| Compound | Space group | System | Theory | Remark | Result | lab value |
|---|---|---|---|---|---|---|
| CdMn3Te4 (cadmium manganese telluride) | R3m | - | DFT (PBE) | - | maximum atom-resolved spin moment 4.365 μ_B | - |
| CrMgB3O7 | Cmme | - | DFT (r2SCAN) | - | maximum atom-resolved spin moment 2.900 μ_B | - |
| intermetallic AgCuCoSn | F-43m | external pressure of 2.5 GPa | DFT (PBE) | doubtful | maximum atom-resolved spin moment 0.608 μ_B | - |
| intermetallic CuHf | Pm-3m | - | hybrid DFT (HSE06) | - | maximum atom-resolved spin moment 0.312 μ_B | - |
| Mn2Sb2Fe2O9 | P21/c | - | PBE+U | - | maximum atom-resolved spin moment 4.200 μ_B | - |
| MnPSe3 (manganese phosphorus triselenide) | C2 | - | rev-vdW-DF2 | - | maximum atom-resolved spin moment 2.331 μ_B | MnPSe3 (layered rhombohedral, R-3): ordered moment 4.666 μB (powder, for Mn, 15 K, neutron magnetic PDF) |
| MnBr2 | C2/m | +4.5% shear strain between [010] and [001] | SCAN | - | maximum atom-resolved spin moment 4.402 μ_B | unstrained MnBr2 (trigonal, P-3m1): ordered moment 5 μB (for Mn, 1.35 K) |
| NaMnO2 (sodium manganese dioxide) | P-1 | external pressure of 4.5 GPa | WC | - | maximum atom-resolved spin moment 3.539 μ_B | NaMnO2 (P-1) at ambient pressure: ordered moment 2.92 μB (for Mn, neutron powder diffraction) |
| CrAgSSe | R3m | +1.5% uniaxial deformation along [0001] | PBEsol+U | - | maximum atom-resolved spin moment 3.049 μ_B | - |
| W7Co6B8 | P6/m | - | DFT (PBE) | - | maximum atom-resolved spin moment 0.000 μ_B | - |
| SrCeH6 | R-3m | +2.25% shear strain between [0001] and [1-100] | DFT (PBEsol) | - | maximum atom-resolved spin moment 0.147 μ_B; total energy per atom referenced to zero strain 0.615 meV/atom; stress in shear 0.883 GPa | - |
| cubic VPbO3 | - | external pressure of 12 GPa | DFT (r2SCAN) | doubtful | maximum atom-resolved spin moment 1.046 μ_B | - |
| CuBaB2O5 | C2 | - | SCAN | - | maximum atom-resolved spin moment 0.685 μ_B | - |
| Mn8Ni6P7 (manganese nickel phosphide) | P-6 | - | DFT (PBE) | - | maximum atom-resolved spin moment 3.670 μ_B | - |
| FeScO3 (iron scandium oxide) | R32 | - | DFT (r2SCAN) | not the ground state | maximum atom-resolved spin moment 3.923 μ_B | FeScO3 (R3c): ordered moment 3.71 μB (for Fe, 5 K, neutron powder diffraction) |
| NaFeSe2 (sodium iron selenide) | C2221 | - | DFT (PBEsol) | - | maximum atom-resolved spin moment 2.928 μ_B | - |